| crystal | space group | case | functional | volume [Å³ per atom] | experimental value |
|---|---|---|---|---|---|
| Be4Mg2SeTe5 | Cm | at 3 GPa | PET-MAD-S 1.6 (machine-learned potential) | 23.7 | - |
| Mg4ZnS5 | R3m | +0.75% uniaxial strain along [11-20] | HSE06 | 22.1 | - |
| Cu2Te | Cmcm | - | r²SCAN+D3(BJ) | 19.1 | - |
| WCr4Al | F-43m | - | HSE06 | 12.4 | - |
| CH7Ga3O | P-1 | - | rVV10 | 14.5 | - |
| Cu2Al3 | I4/mmm | - | MACE-MPA-0 (machine-learned potential) | 14.1 | - |
| RbNaRhF6 | P312 | - | SevenNet-0 (machine-learned potential) | 19.0 | - |
| orthorhombic Sb2S3 | - | - | rev-vdW-DF2 | 24.2 | volume = 24.37 Å³/atom (diffraction) |
| LiSr2CuO4 | P4/mmm | - | MACE-MPA-0 (machine-learned potential) | 13.7 | - |
| Mg2SnGe2O8 | C2/m | - | PBEsol | 11.0 | - |
| CoPdAu2Sn4 | C2/m | -2.4% biaxial strain in the (100) plane | r²SCAN | 19.8 | - |
| Hf2NbSe2Te4 | P3m1 | +3% biaxial strain in the (0001) plane | r²SCAN+D3(BJ) | 28.6 | - |
| NaHCl2 | Pnnm | - | r²SCAN | 20.5 | - |
| Zr2CuAsP | P3m1 | at 7.5 GPa | r²SCAN+SOC | 16.4 | - |
| Zr3GeO8 | I-42m | - | rigid-ion Morse (force field) | 11.1 | volume = 10.91 Å³/atom (diffraction) |
| AlB2-type TaB2 | P6/mmm | +3% biaxial strain in the (10-10) plane | MACE-MPA-0 (machine-learned potential) | 9.7 | unstrained TaB2 (P6/mmm): volume = 8.90 Å³/atom (diffraction) |